Simulation summary

Ti2LiO4 spinel; r²SCAN; V/N: 10.5 A^3/atom [experiment: volume 10.55 Å³/atom (diffraction)]
Dy2Ba3P4S16 in Pbcn; PBE0; E_f: -1.34 eV/atom
V2AlC MAX phase in P63/mmc; AM05; C33: 343 GPa; C44: 160 GPa; C66: 143 GPa
kagome Bi5Ti3Cs; rVV10; B_0: 31 GPa